At the PBE+U level, huebnerite MnWO4 (FM spin arrangement) shows a largest local magnetic moment (spin contribution) of 4.461 μ_B. In the lab, MnWO4 (P2/c) shows an ordered moment of 4.6 μB (for Mn, at a low temperature, by neutron powder diffraction, on a polycrystal). At the LDA level, Ga2NSb (P3m1, #156) (remark: doubtful: it includes the strain energy of another functional's geometry) shows an enthalpy of formation of -0.1 eV/atom. According to vdW-DF-cx, GeSc4Te7 (P-3m1, #164) ((0001) biaxial strain, ε = -1.6%) has a strain energy per atom of 3.707 meV atom⁻¹ and an average of the two in-plane principal stresses (tension taken as positive) of -1.460 GPa. According to r²SCAN, Zr4Al2CN (P312, #149) has a DOS near E_F (about ±0.4 eV) of 0.337 states/eV per atom. At the RPBE level, BiFeSe3 (R3m, #160) shows a DOS near E_F (about ±0.2 eV) of 0.685 states/eV per atom, a near-E_F spin polarization of -43.64 % and a largest local magnetic moment (spin contribution) of 2.456 μ_B. According to PBEsol, Li2GeWO6 (P4/m, #83) (remark: doubtful) has an orientationally averaged effective hole mass (harmonic average) of 1.959 m₀. At the vdW-DF level, a freestanding sheet of MoVS4 (uniaxial strain ε_yy = +1%, y in-plane and ⊥ shortest lattice vector) shows a DOS near E_F (about ±0.2 eV) of 0.565 states/eV per atom, a strain energy per atom of 0.949 meV atom⁻¹ and a 2D uniaxial stress σ (positive in tension) of 0.944 N/m. At the MACE-MPA-0 (machine-learned potential) level, a freestanding sheet of Sn3GeSSe7 (both in-plane lattice constants changed by +1%) shows a strain energy per atom of 1.824 meV atom⁻¹ and an average in-plane stress (tensile positive) of 0.684 N/m. At the PBEsol0 level, KHgSb (P6_3/mmc, #194) (remark: doubtful: the step to a band edge, which was taken from another method's bands, may not hold here) shows a theoretical minimum direct band gap of 0.730 eV. At the HSE06 level, tetragonal BaTiO3 (P4mm) shows a theoretical minimum direct band gap of 3.602 eV. As measured, BaTiO3 (P4mm) has a smallest direct gap of 3.05 eV (tetragonal, single crystal, 298 K, from k^2 extrapolation, optical absorption edge). According to PBE+D3(BJ), TaNb3Te8 (P2/m) has an enthalpy of formation of -0.4 eV/atom. According to LDA, KNb4O5F (P4/mmm, #123) (+5.4% shear deformation between [100] and [001]) has a DOS near E_F (about ±0.4 eV) of 0.246 states/eV per atom.